First-principles data

Crystal, Symmetry, Functional, Volume [A^3/atom], observed
CuNaTe, P4/nmm, r2SCAN, 22.5, volume 22.73 Å³/atom (diffraction)